compound; symmetry; case; method; remark; result; experiment
MnLiCs₂H₆; #164; -; PET-OMat-S (machine-learned potential); without LO-TO splitting; highest-frequency Γ mode without LO–TO splitting 1537 1/cm; -
SrO; #221; 5 GPa; PBEsol; doubtful: two programs disagree under PBEsol; hole effective mass mh* harmonically averaged over directions 0.754 m_e; -
Cd₂Mg₂S₃Se; #166; -; LDA; doubtful: the gap is so narrow that the bands may be inverted; conduction-band effective mass 0.23 m_e; -
orthorhombic GaNdO₃; -; +3% (001) biaxial strain; PBE0; -; maximum spin magnetic moment on a single atom 2.832 μ_B; GaNdO3 (Pnma): ordered moment = 1.1 μB (for Nd, roughly, below about 1 K, by neutron diffraction, on a powder)
CO₂; #136; -; LDA; -; cell volume per atom 7.9 Å^3/atom; CO2 (Pa-3): volume = 14.82 Å³/atom (150 K, diffraction)
Ti₃Nb₂Si₄; #14; -; PET-OMAD-S (machine-learned potential); -; E_form -0.84 eV/atom; -
Ag10Au2In3Bi; Pmmm; -; AM05; -; density of states within about 0.4 eV of the Fermi energy 0.318 states/eV per atom; -
SrGaTaO5; C2/c; -; LAK; doubtful: it includes the strain energy of another functional's geometry; E_form -3.06 eV/atom; -